DFT results

Crystal	Space group	Case	Theory	Remark	Result	observed
CdHg$_2$Zn$_3$Te$_6$	P3m1, trigonal	substitutional gallium on the zinc site (Ga$_{\mathrm{Zn}}$) (site 3 of 3), site fraction 1/9	GGA-PBEsol	-	calculated HOMO-LUMO gap 0.000 eV	-
ordered Si$_{2.5}$Ge$_{1.5}$C	Cm, monoclinic	neutral germanium vacancy defect (Vac$_{\mathrm{Ge}}$) (site 2 of 3), supercell of 30 atoms	r²SCAN	-	mean outward relaxation of the nearest neighbours around the defect -0.302 Å; maximum host-atom displacement 0.528 Å	-
Ta$_3$NbN$_4$O$_4$	Cm, monoclinic	-	GGA-PBEsol	doubtful: it includes the strain energy of another functional's geometry	formation energy from the elements -1.91 eV per atom	-
YCoC$_2$(010)	Amm2, orthorhombic	6.8 Å thick film	revPBE	doubtful	DOS within ~0.2 eV of E$_F$ 0.422 states/eV per atom	-
Mo$_4$S$_3$Te$_2$Se$_3$	Pm, monoclinic	-	HSE06@PBE	-	calculated bandgap energy 1.16 eV	-
NaCl-type NaBr	-	-	GGA-PBEsol	-	volume per atom 26.0 A^3/atom	volume = 26.65 Å³/atom (305 K, diffraction)
C11b WSi$_2$	-	neutral silicon vacancy defect (Vac$_{\mathrm{Si}}$), in the silicon-rich limit, using a cell of 27 atoms	MACE-MPA-0 (machine-learned potential)	-	energy of formation 1.93 eV	-
ordered AlP$_{0.5}$As$_{0.5}$	P$\bar{4}$m2, tetragonal	-	GGA-PBE	-	calculated direct gap E$_g$,dir 1.484 eV	-
Mn$_2$PtNi$_5$	P4/mmm, tetragonal	neutral nickel vacancy defect (Vac$_{\mathrm{Ni}}$) (next to 4 Mn, 6 Ni and 2 Pt), supercell of 32 atoms	GGA-PBEsol	-	mean outward relaxation of the nearest neighbours around the defect -0.019 Å; maximum host-atom displacement 0.057 Å	-
ordered Si$_{0.5}$Sn$_{0.5}$	Pmma, orthorhombic	substitutional antimony on the tin site (Sb$_{\mathrm{Sn}}$), site fraction 1/16	r²SCAN	-	DOS within ~0.4 eV of E$_F$ 0.143 states/eV per atom	-
TaV$_2$ Laves phase	Fd$\bar{3}$m, cubic	neutral tantalum vacancy defect (Va$_{\mathrm{Ta}}$), supercell of 24 atoms	GGA-PBEsol	-	mean outward relaxation of the nearest neighbours around the defect 0.037 Å; maximum host-atom displacement 0.071 Å	-
L12 YPt$_3$	-	neutral yttrium vacancy defect (Vac$_{\mathrm{Y}}$), supercell of 32 atoms	GGA-PBE	-	DOS within ~0.4 eV of E$_F$ 0.725 states/eV per atom	-
ordered Cd$_{0.5}$Zn$_{0.5}$Te	R3m, rhombohedral	substitutional silver on the zinc site (Ag$_{\mathrm{Zn}}$), site fraction 1/7	GGA-PBE	-	substitution energy E$_{sub}$ 1.09 eV	-
Hf$_2$GaSb$_3$	P$\bar{4}$m2, tetragonal	substitutional mercury on the gallium site (Hg$_{\mathrm{Ga}}$), site fraction 1/4	GGA-PBEsol	-	substitution energy E$_{sub}$ 0.85 eV	-
BiSbTe3	-	neutral Te-on-Bi antisite in a sheet, 20-atom cell	PBE+D3(BJ)	doubtful	cell spin magnetic moment 0.023 μB; maximum spin magnetic moment on a single atom 0.008 μB	-
Nb4CN4	I4/m	-	PET-OMAD-S (machine-learned potential)	-	arithmetic mean of the Voigt and Reuss shear moduli 140.2 GPa; Hill Young's modulus E$_H$ 356.8 GPa; elastic constant C$_{11}$ 471.8 GPa; elastic constant C$_{12}$ 109.5 GPa; elastic constant C$_{13}$ 145.4 GPa; elastic constant C$_{33}$ 637.0 GPa	-